Li2SrSi2 (space group #139)
functional: PBE
crystal density: 2.47 g/cm^3
decomposition energy ΔEd (compound minus competing phases): 57 meV per atom
cohesion energy: 3.10 eV per atom
Fermi-level density of states: 0.39 per eV per atom

MnAg11O2 (space group #12)
functional: r²SCAN
net spin moment: 0.00 μB per atom

marcasite iron ditelluride (space group #58)
functional: PBE
formation energy: -0.17 eV per atom
measured: formation enthalpy -17.2 kcal/mol (298 K)

Sc3Ni2PdAl3 (space group #189)
functional: r²SCAN
crystal density: 4.94 g/cm^3
decomposition energy ΔEd (compound minus competing phases): 32 meV per atom
cohesion energy: 4.72 eV per atom
Fermi-level density of states: 0.73 per eV per atom

Be3P2 (space group I41/acd)
functional: HSEsol
theoretical minimum direct band gap: 1.35 eV
crystal density: 2.28 g/cm^3
decomposition energy ΔEd (compound minus competing phases): -88 meV per atom
measured: density 2.23 g/cm³ (tetragonal)

Cs2C12(C2O4) (space group #2)
functional: r²SCAN+rVV10
theoretical energy band gap: 0.00 eV

Sc3Rh5B2 (space group #127)
functional: r²SCAN
modulus of rigidity (G): 91.8 GPa
elastic modulus: 237 GPa

Ga (space group Cmce)
functional: r²SCAN
volume: 19.2 Å3/atom
measured: volume 19.47 Å³/atom (diffraction)